Simulation summary

formula  symmetry  system  functional  remark  result  observed
yavapaiite-type GeO8P2Sr  C2/m  +1% uniaxial strain along [010]  optB88-vdW  -  computed E_g^dir 4.626 eV  -
HfPtS2Se2  C2/m  -  evGW@r²SCAN  -  computed E_g^dir 1.599 eV  -
Al3CoMg2  P63/mmc  -  PBEsol  without LO-TO splitting  ω_max(Γ) 477 1/cm  -
ZrSe3  P21/m  +1% uniaxial strain along [010]  GFN1-xTB (tight binding)  -  volume 22.1 Å3/atom  unstrained ZrSe3 (P21/m): volume 23.89 Å³/atom (diffraction)
Cl6OsTl  R-3m  -  r2SCAN  doubtful  conduction-band effective mass 2.66 m_0  -
F6In2Zr  P-3m1  -2.4% biaxial strain in the (0001) plane  LDA  -  computed E_g^dir 3.365 eV  -
antifluorite Ca2Si  -  -  HSE06  -  volume 30.8 Å3/atom  -
ordered Mo2Si0.75Ge0.25  P422  -  PBEsol  -  formation energy from the elements -0.27 eV atom⁻¹  -